{"compound": "rutile IrO2", "system": "-0.75% (001) biaxial strain", "method": "vdW-DF-C09", "frequency of the lowest Γ-point optical mode (negative values denote imaginary frequencies) [1/cm]": 146.5}
{"compound": "rhombohedral ordered In1.5Al0.5O3", "space_group": "R3", "method": "SevenNet-0 (machine-learned potential)", "bulk elastic modulus [GPa]": 160}
{"compound": "rock salt PbTe", "space_group": "Fm-3m", "method": "r2SCAN", "average volume per atom [Å3/atom]": 35, "experiment": "volume = 33.36 Å³/atom (120 K, diffraction)"}
{"compound": "Ni3Sn4", "space_group": "C2/m", "system": "-0.5% uniaxial strain along [001]", "method": "MACE-MPA-0 (machine-learned potential)", "strain energy per atom [meV per atom]": 0.155, "uniaxial stress (tension positive) [GPa]": -0.549}